According to optB88-vdW, Zn substituting for In (next to 1 As and 3 P) in InGaPAs (space group Cm) (1 in 9) has a calculated electronic gap between occupied and empty levels of 0.000 eV.

At the r2SCAN+D3(BJ) level, BAl3P4 (space group Cc) shows a calculated energy band gap of 1.46 eV.

At the vdW-DF level, the (110) face of α-WB (space group I4₁/amd) (4.4 Å film) shows a near-Fermi-level density of states (DOS, window half-width ≈ 0.4 eV) of 0.438 states/eV per atom.

At the r2SCAN meta-GGA level, oxygen replacing sulfur (O(S)) in TaPbS₂ (space group P6₃/mmc) (25% O) shows a lattice parameter a of 3.279 Å, a lattice constant c of 17.17 Å, an average distance from the dopant site to its 3 nearest neighbors of 2.213 Å and a lattice volume change on a per-atom basis of -8.546 %.

According to HSE06@PBE, ordered Ge₀.₂₅Si₀.₇₅O₂ (space group Cmmm) has a calculated largest gap near E_F of 6.077 eV and a calculated electronic gap between occupied and empty levels of 6.077 eV.

According to DFT (PBEsol), a (001) thin film of CuAl₄ (about 12 Å thick ({311} on the underlying cubic axes)) has a near-Fermi-level density of states (DOS, window half-width ≈ 0.2 eV) of 0.402 states/eV per atom.

According to DFT (PBEsol), the (112̄0) face of Al₂GaNP₂ (space group P3m1) (5.5 Å film) has a calculated energy band gap of 0.63 eV.

Measurements on YAlO3 (P63/mmc) find a volume of 12.34 Å³/atom (diffraction). According to DFT (PBE), YAlO₃ (space group R3̄c) has an atomic volume of 10.4 Å³ per atom.